First-principles data

Task: estimate the r²SCAN result for VO2 (space group No. 74) (moments aligned ferromagnetically) (remark: doubtful: it includes the strain energy of another functional's geometry).
Answer: ΔHf -2.60 eV atom⁻¹
Experiment gives VO2 (P21/c) a formation enthalpy of -713 kJ/mol (298 K).

Q: What does PET-OMAD-S (machine-learned potential) give for ReWO6 (space group No. 123)?
A: The lowest zone-centre optic mode frequency (negative when imaginary) is 47.52 cm^-1.

Task: estimate the PBE+D3(BJ) result for Sb2Te3 (space group No. 166) (+1.5% (0001) biaxial strain).
Answer: a 4.338 Å, lattice constant c 29.34 Å, theoretical density 6.524 g cm⁻³, ⟨dNN⟩ 3.050 Å, smallest first-neighbour distance of antimony 3.021 Å and maximum first-shell bond length around antimony 3.163 Å
When unstrained Sb2Te3 (R-3m) is measured, the density is 6.5 g/cm³ (300 K). When unstrained Sb2Te3 (tetradymite, R-3m) is measured, a = 4.25, c = 30.3 Å (298 K).

Task: estimate the revTPSS result for RuZrSr2O6 (space group No. 12).
Answer: electronic density of states near the Fermi level (within about 0.2 eV) 0.520 states/eV per atom and max. atomic spin moment ms 0.039 μ_B

Task: estimate the GGA-PBE result for Zr2Hf2Si3Ge (space group No. 6) (-2.4% (001) biaxial strain).
Answer: electronic density of states near the Fermi level (within about 0.2 eV) 0.266 states/eV per atom

Q: What does GGA-PBEsol give for Sc2GaN3 (space group I4/mmm) (-3.6% uniaxial strain along [001])?
A: The average lateral strain is 1.162 %.

Task: estimate the GGA-PBEsol result for Si2GeO6 (space group C222).
Answer: b-axis lattice constant 9.031 Å, lattice constant c 5.657 Å and theoretical density 2.847 g cm⁻³

Q: What does r²SCAN give for SnFeRu2 (space group No. 225)?
A: The ΔHf is -0.10 eV atom⁻¹.

Q: What does PET-OMat-S (machine-learned potential) give for A-site-ordered perovskite Ti4Cu3CaO12 (+1.5% (111) biaxial strain)?
A: The volume is 10.5 Å3/atom.
In experiments on unstrained Ti4Cu3CaO12 (Im-3), the volume is 10.09 Å³/atom (diffraction).

Task: estimate the GGA-PBE result for TaScBa2O6 (space group No. 38) (remark: doubtful).
Answer: hole effective mass (harmonic mean over directions) 1.633 m_e

Task: estimate the GGA-PBE result for a sheet of LiNiI4.
Answer: work function 5.41 eV

Q: What does GGA-PBEsol give for RbPbInP2 (space group P-4m2)?
A: The electronic density of states near the Fermi level (within about 0.2 eV) is 0.327 states/eV per atom.

Q: What does PET-OMAD-S (machine-learned potential) give for WSe3 (space group No. 129) (remark: doubtful: it relaxed to a cell whose proportions differ from the given one's by over 8%)?
A: The volume is 32.4 Å3/atom.

Task: estimate the PBEsol+D3 result for InB5N3P3 (space group Amm2).
Answer: electron effective mass 0.12 m_e

Task: estimate the PET-OMAD-S (machine-learned potential) result for ScMgSe2I (space group No. 119).
Answer: Voigt–Reuss–Hill shear modulus 14.32 GPa, E_Hill 38.61 GPa, single-crystal elastic constant C11 50.60 GPa, single-crystal elastic constant C12 27.65 GPa, single-crystal elastic constant C13 40.30 GPa and single-crystal elastic constant C33 92.85 GPa

Q: What does GW (G0W0@PBEsol) give for HfGeO4 (space group No. 65)?
A: The theoretical minimum vertical band gap is 3.189 eV.

Q: What does GGA-PBEsol give for SnMgN2 (space group No. 122)?
A: The ΔHf is -0.56 eV atom⁻¹.

Q: What does LDA give for Co5SbO12 (space group C2/m)?
A: The net spin moment is 0.16 μB/atom.

Q: What does GGA-PBEsol give for InSc6YN8 (space group No. 12) (9 GPa)?
A: The volume is 11.4 Å3/atom.

Task: estimate the AM05 result for Al7CoTi4 (space group No. 44) (-3% (001) biaxial strain).
Answer: volume 14.4 Å3/atom

Q: What does GGA-PBEsol give for Co3Mn (space group No. 187) (remark: doubtful; without LO-TO splitting)?
A: The highest Γ-point phonon frequency is 308 cm^-1.

Task: estimate the r²SCAN result for Zr2CAl MAX phase.
Answer: theoretical density 5.285 g cm⁻³, ⟨dNN⟩ 2.486 Å, a 3.319 Å, lattice constant c 14.59 Å and average of the 12 shortest interatomic distances from the Al site 3.188 Å
When it is measured, the density is 5.3 g/cm³ (theoretical density from lattice parameters) and a = 3.323, c = 14.57 Å (powder XRD).

Task: estimate the AM05 result for Cd3Mg3S4Se2 (space group No. 8) (remark: doubtful: it includes the strain energy of another functional's geometry).
Answer: ΔHf -0.94 eV atom⁻¹

Q: What does r2SCAN+rVV10 give for TaSbO5 (space group No. 107) (8 GPa)?
A: The electron effective mass is 1.14 m_e.

Q: What does SevenNet-0 (machine-learned potential) give for BaNbMnP2 (space group I-4m2)?
A: The ΔHf is -0.74 eV atom⁻¹.

Task: estimate the PBE+D3(BJ) result for ZrTe2 (space group No. 164) (+3% (0001) biaxial strain) (remark: without LO-TO splitting).
Answer: highest Γ-point phonon frequency 213 cm^-1

Q: What does r²SCAN give for PbGe4 (space group No. 119) (+3.6% biaxial (001) strain at constant perpendicular cell length)?
A: The electronic density of states near the Fermi level (within about 0.2 eV) is 0.107 states/eV per atom.

Task: estimate the SCAN result for NbTa3O10 (space group No. 8).
Answer: theoretical minimum vertical band gap 2.314 eV

Task: estimate the HSE06@PBE result for Ga2PAs (space group P3m1) (+1.6% biaxial strain in the (0001) plane).
Answer: theoretical energy gap 1.34 eV
Measurements on unstrained Ga2PAs (alloy, F-43m) find a band gap of 2.0 eV (300 K).

Task: estimate the r²SCAN result for GaIn2Te2Se (space group No. 71) (uniaxial strain ∥ [010]: -1.5%).
Answer: volume 26.9 Å3/atom

Q: What does r2SCAN+rVV10 give for NbPI (space group No. 187) (+0.5% (0001) biaxial strain)?
A: The electronic density of states near the Fermi level (within about 0.2 eV) is 0.910 states/eV per atom.

Task: estimate the GGA-PBEsol result for ReMoS2Te2 (space group No. 44) (+2.4% (001) biaxial strain).
Answer: E_strain 5.109 meV per atom and avg. in-plane stress (+ = tension) 1.147 GPa